Calculated properties

With MS2, we obtain for tetragonal pentamolybdenum trisilicide (space group No. 140) an E_f of -0.31 eV/atom. As measured, Mo5Si3 (I4/mcm) has a formation enthalpy of -285 kJ/mol (298 K).
With optB88-vdW, we obtain for Co3S4 (cobalt(II,III) sulfide) (space group No. 227) an E_f of -0.54 eV/atom. In experiments on it, the formation enthalpy is -360 kJ/mol (298 K, thermochemical tables).
With PBE+D3, we obtain for SrBi2O6 (space group No. 162) an E_f of -1.43 eV/atom.
With r2SCAN0, we obtain for La5Si3 (space group No. 140) an E_f of -0.75 eV/atom.
With LDA, we obtain for CsGeI3 (space group R3m) an E_f of -0.84 eV/atom.
Calculations on rutile iridium dioxide with r²SCAN yield an E_f of -0.93 eV/atom. As measured, IrO2 (P42/mnm) has a formation enthalpy of -241.5 kJ/mol (298 K).
With HSE06+D3, we obtain for CuHg(SeO3)2 (space group No. 14) an E_f of -0.69 eV/atom.
Calculations on K2Mn(SO4)2·2H2O (space group No. 2) with RPBE (remark: it relaxed far from the starting structure) yield an E_f of -1.36 eV/atom. Experiment gives K2Mn(SO4)2(H2O)2 (phase not stated) a formation enthalpy of -743.7 kcal/mol (298 K).
Calculations on rock-salt chromium mononitride with GGA-PBE yield an E_f of -0.47 eV/atom. Experimentally, CrN (Fm-3m) has a formation enthalpy of -29.8 kcal/mol (298 K).
With MS2, we obtain for cyanospinel zinc potassium cyanide an E_f of -0.12 eV/atom. As measured, K2Zn(CN)4 (Fd-3m) has a formation enthalpy of -100 kJ/mol, or -0.09422 eV/atom (298 K).
With MACE-MPA-0 (a learned potential that was trained on PBE), at its own relaxed structure and not DFT's, we obtain for rock-salt uranium mononitride an E_f of -1.30 eV/atom. In experiments on UN (Fm-3m), the formation enthalpy is -290.8 kJ/mol, or -1.507 eV/atom (298.15 K, National Bureau of Standards selected thermochemical value).
Calculations on LuN (lutetium mononitride) (space group No. 225) with optB86b-vdW yield an E_f of -2.00 eV/atom. Experimentally, it has a formation enthalpy of -72.2 kcal/mol, or -1.57 eV/atom (NaCl type).